Crystal & Symmetry & Case & Functional & Remark & Result & experiment \\
\hline
hexagonal Ir(0001) surface & P6₃/mmc, no. 194 & 15.5 Å film & PBEsol & - & WF 5.67 eV & Ir (Fm-3m): work function = 5.46 eV \\
CaGeO₃ perovskite & Pnma, no. 62 & substitutional gallium impurity at the germanium site (Ga_Ge), 1 in 8 & PET-MAD-S 1.6 (machine-learned potential) & - & substitution energy 0.34 eV & - \\
monoclinic IrSiTe & P2₁/c, no. 14 & - & TASK & - & calculated lowest direct bandgap 1.636 eV & - \\
Al6N3P2As & Pm & neutral Al vacancy (site 6 of 6), 24-atom cell, from the pure elements & r2SCAN & - & formation energy 3.12 eV & - \\
trigonal AsHg₂K₂Sb(11-20) surface & P3m1, no. 156 & 7.0 Å film & r2SCAN & - & ⟨dNN⟩ 2.865 Å; extent of the slab's atomic coordinates along the surface normal 5.397 Å; smallest interatomic separation 2.519 Å & - \\
trigonal HgS₃TeZn₃ & P3m1, no. 156 & - & HSE12s & - & calculated largest energy gap near the Fermi level 0.781 eV; calculated gap between the highest occupied and lowest unoccupied levels 0.781 eV & - \\
cubic MoTaW₂ & Fm-3m, no. 225 & - & r²SCAN+rVV10 & - & density of electronic states g(E) within roughly 0.4 eV on either side of the Fermi level 0.417 states/eV per atom & - \\
SrCrO4 & I41/a & - & HSE06 & - & calculated energy band gap 4.00 eV & SrCrO4 (P21/c): band gap = 2.44 eV (powder, UV-visible diffuse reflectance) \\
tetragonal Ti₂ZnZr₃(110) surface & P4/mmm, no. 123 & 4.3 Å film & PET-MAD-S 1.6 (machine-learned potential) & - & E_surf 1.56 J/m^2 & - \\
orthorhombic AuCu₃(110) surface & Pmmm, no. 47 & 4.3 Å film & PET-OMat-S (machine-learned potential) & - & E_surf 1.13 J/m^2 & - \\
monoclinic Hf₄S₇Se & Cm, no. 8 & 2D sheet, 2 layers & HSE06+D3(BJ) & - & ionization energy 6.76 eV & - \\
orthorhombic Hf₃Si₄Ti₃ & Amm2, no. 38 & - & MS2 & doubtful: it includes the strain energy of another functional's geometry & ΔHf -0.69 eV/atom & - \\